DFT results

We ran r²SCAN+rVV10 on CuRuCsAs$_2$ (I-4m2, #119) and found that its calculated band-gap energy is 0.00 eV.
We ran GGA-PBE on the dimerized H$_3$C–Si(O)–Si–Br surface strained by +1.5% and found that its strain and steric energy penalty is 0.91 eV per dimer.
We ran GGA-PBE on the Ni$_2$Si(103) surface (I4/mmm, #139) (nonmagnetic calculation) and found that its specific surface energy is 1.65 J m⁻².
When EuSi$_2$ (P6/mmm, #191) is calculated with r²SCAN, the theoretical density is 5.65 g/cm3, the energy relative to competing phases is 42 meV/atom, the cohesive energy E$_c$ is 4.37 eV/atom and the DOS(E$_F$) is 0.49 per eV per atom. In experiments on EuSi2 (tetragonal, I41/amd), the density is 5.46 g/cm³.
We ran GGA-PBE on the Ir$_4$LiCsSi$_4$(001) surface (P4mm, #99) and found that its specific surface energy is 0.23 J m⁻².
When Cs$_{2}$LiScBr$_{6}$ (P-6m2) is calculated with HSE, the calculated direct band gap is 3.21 eV.
When Al2O3: the α-Al2O3(0001) surface with 2 Al and 2 F added, and 1 O removed, structure 6df320 is calculated with our DFT code (PBEsol), the energy change from the start is -0.36 eV.
When the ThLa$_2$N$_3$(01-12) surface (P-3m1, #164) is calculated with GGA-PBE, the vacuum work function is 1.60 eV.
When IrRu$_3$YLa (P-3m1, #164) is calculated with GGA-PBE, the E$_f$ is -0.34 eV/atom.
When the AcLa$_2$(21-30) surface (P6/mmm, #191) is calculated with GGA-PBE, the vacuum work function is 3.02 eV.
We ran r²SCAN on Pt3TlPb2 (P6/mmm) and found that its E$_f$ is -0.13 eV/atom.
When Si, doped with 10^19.4 cm⁻³ Ga, grown at 1200 °C with 10^−1.5 bar of hydrogen, annealed at 650 °C is calculated with our DFT code (r²SCAN), the log₁₀ of the free-hole density n$_h$ in cm⁻³ is 19.40, the acceptor level E$_A$ is 0.0398 eV, the log10 of the solubility limit in cm⁻³ is 20.51 and the supersaturation Δμ is -0.502 eV.
When GaIn$_3$Sb$_4$ subjected to a strain of −2% is calculated with VASP (HSE06, coarse mesh), the radiative recombination coefficient B is 1.07 10⁻¹⁰ cm³/s, the log10 of the phononless electron Auger coefficient is -26.71 cm⁶/s and the intervalley separation from Γ to the lowest X or L valley is 0.174 eV.
When the IrB$_2$(10-1) surface (C2/m, #12) is calculated with r²SCAN+rVV10, the specific surface energy is 1.40 J m⁻².
When CsLiWO4 (I-4) (start: r²SCAN) is calculated with G0W0 from r²SCAN, the smallest vertical quasi-particle gap at the G₀W₀ level with an r²SCAN reference is 7.40 eV and the energy difference between the lowest direct and fundamental quasiparticle gaps (G₀W₀, r²SCAN starting point) is 0.00 eV.
When Ni3CdN (Pm-3m) is calculated with GGA-PBE, the mean atomic volume is 11.5 Å^3/atom. Experimentally, it has a volume of 11.40 Å³/atom (diffraction).
When MgMo4B4 (P-4m2) is calculated with r²SCAN+rVV10, the K is 194 GPa, the modulus of elasticity in shear is 161 GPa and the elastic modulus is 378 GPa.
We ran our DFT code (PBE-D3) on HF with added CF₃CO₂H (5000 Pa, 240 °C) (remark: the pressure is the additive's, beside 1,000 Pa of HF) and found that its transition-state energy with the helper on nitride is -0.63 eV, its additive's share of the nitride etching rate is 0.89, its E$_{TS}$ (additive-assisted, on oxide) is 0.02 eV, its log10 of the nitride removal rate by etching (nm/min) is 0.37 and its log10 selectivity towards nitride is 4.01.
We ran r²SCAN on ZrOS (P2$_1$3, #198) and found that its magnetic moment per atom is 0.00 μB per atom.
We ran HSE06, with the vacuum from r²SCAN+rVV10 on the Ga$_3$ScP$_4$(110) surface (I-42m, #121) and found that its HSE06 depth of the valence band maximum below the vacuum level is 5.90 eV and its E$_{vac}$ − E$_C$ (HSE06) is 3.78 eV.
We ran r²SCAN on the (11-20) surface of TlMo6S8 (R-3) and found that its specific surface energy is 0.47 J m⁻².
When Mo Σ5(310) GB + B is calculated with our DFT code (PBE), the separation work is 4.94 J m⁻², the GB segregation energy is -3.38 eV per solute, the embrittlement potency is -0.717 eV per solute and the E$_{seg}$ of the least bound solute is -3.38 eV.
We ran r²SCAN on AuTh$_2$ (I4/mcm, #140) and found that its magnetic moment per atom is 0.00 μB per atom.
When Au$_2$CaS$_2$ (I4$_1$/amd, #141) is calculated with HSE, the calculated direct band gap is 2.08 eV.